DFT results

MgBeSn<sub>2</sub>P<sub>4</sub> in I-4, tetragonal by DD-RSH-CAM with spin-orbit coupling => calculated energy band gap 1.95 eV
Y<sub>3</sub>Bi<sub>8</sub>InTa<sub>4</sub>O<sub>28</sub> in P2/m, monoclinic by r2SCANh => calculated energy band gap 3.37 eV
Cd<sub>8</sub>PbGe<sub>7</sub>P<sub>16</sub> in I-4, tetragonal by r2SCANh => calculated energy band gap 1.51 eV
2H-WSe2 in P63/mmc by HSE06 with spin-orbit coupling => calculated energy band gap 1.41 eV [expt.: band gap 1.2 eV (2H, bulk, indirect)]
Cr2UO6 in P-31m by HSE06 => calculated energy band gap 2.74 eV
Li2ThN2 in P-3m1 by r2SCAN => calculated energy band gap 2.61 eV
Lu<sub>2</sub>ZrO<sub>5</sub> in C2/c, monoclinic by HSE06 => calculated energy band gap 5.93 eV
BaBiO<sub>2</sub>Cl in Cmcm, orthorhombic by r2SCAN+rVV10 => calculated energy band gap 3.69 eV [expt.: band gap 3.71 eV (powder, UV-vis diffuse reflectance)]
HfXe<sub>15</sub>N<sub>16</sub>H<sub>16</sub>O<sub>48</sub>F<sub>32</sub> in Cm, monoclinic by HSE06 => calculated energy band gap 2.77 eV
In<sub>36</sub>RuTe<sub>18</sub>Se<sub>17</sub> in P3m1, trigonal by r2SCAN+rVV10 => calculated energy band gap 0.00 eV
Sr2Zr3O8 in C2/m by DD-r2SCANH with spin-orbit coupling => calculated energy band gap 6.86 eV
GeTa<sub>2</sub>O<sub>6</sub> in Pnma, orthorhombic by HSE06 => calculated energy band gap 3.29 eV
In<sub>3</sub>MoO<sub>7</sub> in P2<sub>1</sub>, monoclinic by r2SCAN+U => calculated energy band gap 1.17 eV
Cs3PdBr5 in P4/mbm by HSE06 => calculated energy band gap 2.89 eV
Bi<sub>4</sub>Te<sub>3</sub>S<sub>3</sub> in R3m, rhombohedral by HSE06 => calculated energy band gap 0.75 eV [expt.: Bi2Te1.5S1.5 (alloy, R-3m): band gap 0.2 eV (ARPES at 10-80 K)]
Cd(SH)Br in Pmn2<sub>1</sub>, orthorhombic by HSE06 => calculated energy band gap 2.89 eV